Calculated properties

half-Heusler RuNbSb by HSE06@PBE -> theoretical band gap 1.1 eV
ordered ZnS₀.₈Se₀.₂ (Cm, no. 8), neutral v_S center (site 4 of 4), 30-site supercell, all Δμ = 0 relative to the elemental phases by MACE-MPA-0 (machine-learned potential) -> defect formation energy 3.8 eV
ordered MoS₀.₅Se₁.₅ (P3m1, no. 156), neutral v_Se center (site 3 of 3), 24-site supercell by PBE0 -> theoretical widest gap near the Fermi level 1.233 eV, theoretical gap between filled and empty levels 1.233 eV
GaLuB₄ (Cmmm, no. 65) by r²SCAN (remark: doubtful) -> density of states within about 0.4 eV of the Fermi level 0.112 states/eV per atom
GaMg₂Li (Fm3̄m, no. 225) by PBE -> volume 19 Å³/atom; vs measured: volume 17.72 Å³/atom (diffraction)
GeBiTe₂(110) surface (P2/m, no. 10), slab thickness = 9.2 Å by PBEsol -> surface energy 0.2 J/m2
AlSc₂InN₄ (P4̄m2, no. 115), neutral v_Al center, 32-site supercell by LAK -> net spin moment of the cell 1 μB, largest spin moment on one atom 0.172 μB
SnGeSb4Te8 (Cm), sheet, 2 layers by PBE+D3(BJ) -> cleavage energy 0.5 J/m2
BiSb₃Te₆ (Pm, no. 6) by PET-MAD-S 1.6+D3(BJ) (machine-learned potential) -> energy of formation -0.2 eV/atom
PtRu₁₁ (Pmm2, no. 25), Fe_Ru center (site 1 of 7), 4.55% Fe-doped by PBEsol -> density of states within about 0.4 eV of the Fermi level 0.944 states/eV per atom, spin polarisation near the Fermi level 2.35 %, largest spin moment on one atom 2.063 μB
zinc blende ZnTe(110) surface, slab thickness = 8.7 Å by HSE06@PBE -> theoretical band gap 2.5 eV; vs measured: bulk ZnTe (F-43m): band gap 2.3 eV (bulk)
Bi₂MnTe₄, neutral Te_Bi center in a sheet, 28-site supercell by PBEsol (remark: doubtful) -> ionization energy 4.7 eV